Simulation summary

Crystal  Symmetry  Case  Theory  Volume [Å³ per atom]  experimental value
Pb7S5Se2  R-3m  at 4 GPa  DFT-PBEsol  24.9  -
PbNiLu  P63mc  at 4 GPa  PET-OMat-S (machine-learned potential)  19.9  -
Ni4PdCo2Pt  Pmmm  -1% uniaxial strain along [100]  PET-OMat-S (machine-learned potential)  12.1  -
ZnHgMg2Te4  P3m1  -  SCAN  32.4  -
AuRuBa2  R3m  -  PET-OMat-S (machine-learned potential)  40.1  -
CoIrCeSi2  C2  -  DFT-PBEsol  15.7  -
WGaLaO6  P312  -  DFT-r2SCAN  13.3  -
SnHf3Se7Te  P3m1  +1.6% biaxial strain in the (0001) plane  r2SCAN+rVV10  26.9  -
NiPdPtCr  P2/m  +0.8% biaxial strain in the (010) plane  SevenNet-l3i5 (machine-learned potential)  13.7  -
Cd2NF  I41/amd  -  DFT-PBEsol  14.6  -
D019 Fe3Ga  P63/mmc  -3% biaxial strain in the (0001) plane  CHGNet 0.3.0 (machine-learned potential)  11.6  unstrained Fe3Ga (Pm-3m): volume 12.67 Å³/atom (diffraction)
NbOBrI2  C2/m  at 4 GPa  SevenNet-l3i5+D3(BJ) (machine-learned potential)  24.9  -
C5FeO5  C2/c  -2.4% biaxial strain in the (100) plane  r2SCAN+D3(BJ)  14.6  unstrained C5FeO5 (C2/c): volume 16.01 Å³/atom (diffraction)
TiNb3S4Se4  P3m1  at 1.5 GPa  HSE06+D3(BJ)  19.1  -
Co6Nb6Ta  R-3m  -0.75% biaxial strain in the (10-10) plane  DFT-r2SCAN  14.0  -
In7As3Sb4  R3  -  PET-MAD-S 1.6 (machine-learned potential)  32.0  -
Na2BrI  P4/mmm  -  vdW-DF3-opt2  29.8  -
Zn4HgCd3Te8  R3m  -  DFT-PBEsol  31.1  -
CoRu5Nb2Ta2  C2/m  -  PET-OMat-S (machine-learned potential)  15.3  -
Zr3Ti2VNi2  C2  -  DFT-PBEsol  16.2  -
Cu8Ge  I4/mmm  at 20 GPa  GFN1-xTB (tight binding)  11.9  -
CuIrAl10  Pmmm  -  DFT-PBEsol  15.3  -
Bi2FeIrO8  Cmmm  -  DFT-r2SCAN  12.7  -
ilmenite-type ZnSiO3  R-3  +1.2% uniaxial strain along [0001]  DFT-PBEsol  9.1  unstrained ZnSiO3 (C2/c): volume 11.05 Å³/atom (diffraction)
In5N2Sb3  Imm2  at 3 GPa  PET-OMat-S (machine-learned potential)  23.0  -
ZnRu3Ta8  P4/mmm  at 4 GPa  DFT-HSE06  16.2  -
MoLi4Cs2O6  P-3m1  -  DFT-PBEsol  12.9  -
GaSc5As6  P4/mmm  -  TPSS  20.6  -
NiRu5W2  Amm2  -  DFT-HSE06  13.5  -
CIAs  Pmmn  -  rev-vdW-DF2  33.4  -
In3AsS3  Cm  -1.5% biaxial strain in the (010) plane  MACE-MPA-0 (machine-learned potential)  28.4  -
Zn4PbTe5  R-3m  -  DFT-r2SCAN  25.5  -